{"formula": "GeSi3O8", "sg": "C2", "case": "+1.6% uniaxial strain along [010]", "xc": "GGA-PBEsol", "hole effective mass (harmonic mean over directions) [mₑ]": 2.418, "E_strain [meV atom⁻¹]": 0.494, "σ_uniaxial (tensile > 0) [GPa]": 0.734}
{"formula": "naquite (FeSi)", "case": "+2% biaxial strain in the (111) plane", "xc": "GW (G0W0@PBE)", "remark": "doubtful: the step to a band edge, which was taken from another method's bands, may not hold here", "calculated VBM–CBM gap [eV]": 0.25, "experimental value": "unstrained FeSi (cubic B20, P213): band gap = 0.07 eV (single crystal, infrared reflectivity)"}
{"formula": "WReSe4", "sg": "P-6m2", "xc": "rev-vdW-DF2", "unit-cell edge length a [Å]": 3.308, "c [Å]": 12.93, "mass density [g/cm3]": 9.296, "average nearest-neighbor distance ⟨dNN⟩ [Å]": 2.540}
{"formula": "Cs2CdSe2O6", "sg": "R-3m", "xc": "r²SCAN", "conduction-band effective mass [mₑ]": 0.65}
{"formula": "Al5PAs2Sb2", "sg": "Cm", "case": "-2.4% uniaxial strain along [001]", "xc": "r²SCAN", "calculated VBM–CBM gap [eV]": 1.28}
{"formula": "Ge5Si7", "sg": "P3m1", "case": "-1% biaxial strain in the (10-10) plane", "xc": "Tersoff (force field)", "volume [Å³/atom]": 20.8}
{"formula": "cubic BaZrO3", "case": "at 3 GPa", "xc": "GGA-PBE", "conduction-band effective mass [mₑ]": 0.49}
{"formula": "YVAs2", "sg": "P4/mmm", "case": "-1.5% biaxial strain in the (001) plane", "xc": "MACE-MPA-0 (machine-learned potential)", "volume [Å³/atom]": 20.4}